Crystal	Space group	System	Theory	Remark	Magnetic moment [μ_B/atom]	experiment
Cs2CoSiO4	Cmc21	spins ferromagnetic	DFT-HSE06	-	0.4	-
tetragonal HfMnO6Sr2	P4/mmm, No. 123	-	TPSS	not the ground state	0.3	-
tetragonal CoFe5NiPt	P4/mmm, No. 123	-	DFT-PBE	-	1.9	-
tetragonal AsMn2Na2P	P4mm, No. 99	spins ferromagnetic	DFT-r2SCAN	-	0.8	-
cubic CoMoSi	F-43m, No. 216	on the lattice of HfCoSi	revPBE	-	0.3	-
rhombohedral iron(II) chloride	R-3m, No. 166	+1.5% biaxial strain in the (0001) plane, other dimensions held	LDA (VWN)	-	1.3	unstrained FeCl2 (R-3m): saturation moment per atom = 1.467 μB (single crystal, in a saturating field, 4.2 K, saturation magnetisation above the metamagnetic transition)
orthorhombic CoFeMn2	Immm, No. 71	-	revPBE	-	1.6	-
orthorhombic AsClV	Amm2, No. 38	-1.5% biaxial strain in the (100) plane	PBE+D3(BJ)	-	0.0	-
monoclinic As2Ni2O8V	P2_1/c, No. 14	-	DFT-r2SCAN	-	0.0	-
tetragonal Mn2O5Sr2	P4/mmm, No. 123	started as P4/mmm	DFT (LDA)	not the ground state	0.8	-
tetragonal CoMnO6Sr2	P4/mmm, No. 123	-	DFT-PBE	-	0.5	-
rhombohedral Fe3RuSn4	R3, No. 146	-	DFT-PBE	-	0.6	-
NiAs-type manganese(II) selenide	-	+2% biaxial strain in the (0001) plane	DFT (LDA)	-	0.0	-
L12 FeNi3	Pm-3m, No. 221	-	WC	-	1.2	saturation moment per atom = 1.2 μB (Cu3Au type, 0 K, ordered state)
cubic AlFe2Mo	Fm-3m, No. 225	-	DFT-PBEsol	not the ground state	0.2	-
orthorhombic ClNV	Cmmm, No. 65	at 6 GPa	DFT-HSE06	-	0.2	-
tetragonal O6RuSr2Ti	P4/mmm, No. 123	+1.6% biaxial strain in the (001) plane	DFT-PBE	doubtful	0.1	-
MnFe4	I4/mmm	-2% biaxial strain in the (001) plane	DFT-PBE	doubtful	0.7	-
tetragonal HfLa2MnO6	P4/mmm, No. 123	-	PBE+U	-	0.5	-
monoclinic FeNaO8Ti3	Cm, No. 8	-	PBE+U	-	0.0	-
orthorhombic BFeNi	Ima2, No. 46	+2.4% uniaxial strain along [010]	WC	-	0.7	-
CoNiGe	P3m1	-	DFT-PBE	-	0.2	-
trigonal CdCoF6Li	P-31c, No. 163	spins ferromagnetic	DFT-PBE	-	0.4	-
orthorhombic Al2Ni3Pt3	Pmmm, No. 47	+2.4% biaxial strain in the (001) plane, other dimensions held	DFT-PBE	-	0.2	-